{"formula": "Cs1 H2 Na1 Pd1", "sg": "I4mm", "case": "-0.75% biaxial strain in the (001) plane", "xc": "r2SCAN+D3(BJ)-ATM", "remark": "without LO-TO splitting", "highest zone-center phonon [cm-1]": 1771}
{"formula": "Ge1 Ir3 La2", "sg": "R3̄m", "xc": "PBEsol", "remark": "without LO-TO splitting", "highest zone-center phonon [cm-1]": 229}
{"formula": "Ta2 Ti1 W3", "sg": "P4/mmm", "xc": "optPBE-vdW", "remark": "without LO-TO splitting", "highest zone-center phonon [cm-1]": 264}
{"formula": "In4 S3 Sb2", "sg": "P3̄m1", "xc": "HSE06+D3(BJ)", "remark": "without LO-TO splitting", "highest zone-center phonon [cm-1]": 284}
{"formula": "alpha-tungsten monocarbide", "xc": "optPBE-vdW", "remark": "without LO-TO splitting", "highest zone-center phonon [cm-1]": 596}
{"formula": "C3 Ca2 Sc1", "sg": "Immm", "xc": "MACE-MPA-0 (machine-learned potential)", "remark": "without LO-TO splitting", "highest zone-center phonon [cm-1]": 1102}
{"formula": "SrLiSb", "sg": "P-6m2", "xc": "AM05", "remark": "without LO-TO splitting", "highest zone-center phonon [cm-1]": 384}
{"formula": "In4Ga3AlP8", "sg": "P-4m2", "xc": "PET-OMat-S (machine-learned potential)", "remark": "without LO-TO splitting", "highest zone-center phonon [cm-1]": 421}
{"formula": "cuprous nitride", "sg": "Pm3̄m", "case": "+2.4% biaxial strain in the (110) plane", "xc": "r2SCAN", "remark": "without LO-TO splitting", "highest zone-center phonon [cm-1]": 683, "measured": "Cu3N (cubic anti-ReO3, Pm-3m): highest zone-centre phonon = 629.1 cm⁻¹ (film, FTIR reflectivity and transmissivity)"}
{"formula": "Ba1 Rh2 Sn1", "sg": "R3̄m", "xc": "r2SCAN", "remark": "without LO-TO splitting", "highest zone-center phonon [cm-1]": 211}
{"formula": "Mg3Zn3HfO8", "sg": "C2/m", "xc": "PBEsol", "remark": "without LO-TO splitting", "highest zone-center phonon [cm-1]": 653}
{"formula": "ordered Sn₀.₂₅Ge₀.₆₂₅Si₀.₁₂₅", "sg": "P3m1", "xc": "optPBE-vdW", "remark": "without LO-TO splitting", "highest zone-center phonon [cm-1]": 356}
{"formula": "Hg1 Pd1 Zr4", "sg": "P4/mmm", "xc": "PBEsol", "remark": "without LO-TO splitting", "highest zone-center phonon [cm-1]": 215}
{"formula": "As2 Ba1 O11 V2", "sg": "R3̄m", "xc": "HSE06", "remark": "without LO-TO splitting", "highest zone-center phonon [cm-1]": 1023}
{"formula": "Cu1 I2 Li4 N1", "sg": "Immm", "xc": "PBEsol", "remark": "without LO-TO splitting", "highest zone-center phonon [cm-1]": 647}
{"formula": "Mg3 O4 V1", "sg": "P2/c", "case": "-3.6% biaxial strain in the (100) plane, other dimensions held", "xc": "PBEsol", "remark": "without LO-TO splitting", "highest zone-center phonon [cm-1]": 634}